hybrid DFT (HSE06) predicts that CuAg5As2S8 in C2 has a volume of 22.1 Å³/atom.
DFT (PBEsol) gives Zr3Co3Zn2Hg in Amm2 (-4.5% biaxial strain in the (001) plane) a volume of 15.1 Å³/atom.
MACE-MPA-0 (machine-learned potential) predicts that Mo2Mn in I4/mmm (remark: not the ground state) has a volume of 14.6 Å³/atom.
PET-OMat-S (machine-learned potential) predicts that Ce3Co2Zn2 in C2/m has a volume of 20.8 Å³/atom.
hybrid DFT (HSE06) gives AgCd2AlSe4 in Cm (+1.5% axial strain in the [100] direction) a volume of 27.1 Å³/atom.
DFT (PBEsol) gives NbMoCu3Al3 in Pmm2 (-2.4% uniaxial strain along [001]) a volume of 14.0 Å³/atom.
DFT (PBEsol) predicts that Gd3Pd3AlGa2 in Amm2 has a volume of 19.5 Å³/atom.
DFT (r2SCAN) predicts that Ba3ZnAs2O in P4/mmm has a volume of 33.3 Å³/atom.
Experiment gives AgInTe2 (I-42d) a volume of 33.02 Å³/atom (diffraction). DFT (LDA) gives AgInTe2 in P21 a volume of 32.8 Å³/atom.
EAM (force field) gives Ti2CuAl2 in R3m (+1% axial strain in the [0001] direction) a volume of 16.5 Å³/atom.
DFT (PBEsol) predicts that TaCr5 in Cmmm has a volume of 12.3 Å³/atom.
DFT (r2SCAN) predicts that TaCrW in P-4m2 has a volume of 15.5 Å³/atom.
Measurements on PbTiO3 (P4mm) find a volume of 12.67 Å³/atom (158 K, diffraction). DFT (PBEsol) gives lead titanium oxide (PbTiO3) in Amm2 a volume of 12.3 Å³/atom.
DFT (PBEsol) gives CsPdC2N2Br in I4/mmm (8 GPa) a volume of 19.9 Å³/atom.
rev-vdW-DF2 gives Ag2MoBr6 in R-3 (+1% axial strain in the [11-20] direction) a volume of 27.0 Å³/atom.
r2SCAN+rVV10 predicts that Sn2AlTaO6 in R-3 has a volume of 15.2 Å³/atom.
hybrid DFT (HSE06) predicts that CuBa2Fe2N3 in C2/c has a volume of 17.6 Å³/atom.
GFN1-xTB (tight binding) predicts that germanium carbide (GeC) in P3m1 (biaxial ε_∥ = -2%, (0001) plane) (remark: doubtful: it relaxed to a cell whose proportions differ from the given one's by over 8%) has a volume of 12.8 Å³/atom.
MACE-MPA-0 (machine-learned potential) predicts that Zn6SSeTe4 in Cm has a volume of 28.4 Å³/atom.
rVV10 gives Zr3TaSe8 in C2/m a volume of 25.7 Å³/atom.
vdW-DF2 gives SnBiSe3 in R-3 (biaxial ε_∥ = +1.6%, (0001) plane) a volume of 34.1 Å³/atom.
DFT (r2SCAN) predicts that MgCd3O4 in Cmmm (Cmmm order) has a volume of 12.2 Å³/atom.
DFT (r2SCAN) predicts that HfAgZn6 in P4/mmm has a volume of 15.4 Å³/atom.
rev-vdW-DF2 predicts that Ga7AlTe2Se6 in P3m1 (+2% axial strain in the [1-100] direction) has a volume of 26.6 Å³/atom.
In the lab, LiYO2 (P21/c) shows a volume of 12.87 Å³/atom (diffraction). DFT (r2SCAN) gives tetragonal LiYO2 a volume of 12.7 Å³/atom.
DFT (r2SCAN) predicts that BaCu2GaS4 in I-42m has a volume of 21.1 Å³/atom.
DFT (r2SCAN) predicts that Pd4Ag5 in Immm (biaxial ε_∥ = +1.5%, (100) plane) has a volume of 16.4 Å³/atom.
r2SCAN+SOC predicts that Ta8Ru3Cu in P4/mmm has a volume of 16.4 Å³/atom.
HSEsol predicts that Fr3HI2 in P-3m1 has a volume of 49.9 Å³/atom.
MACE-MPA-0+D3(BJ) (machine-learned potential) predicts that In2Al3PAs4 in Imm2 has a volume of 24.3 Å³/atom.
DFT (PBEsol) gives Ag3AlF8 in C222 (+1% axial strain in the [100] direction) a volume of 15.5 Å³/atom.
rVV10 gives C7H8N4Te in P21 a volume of 11.0 Å³/atom.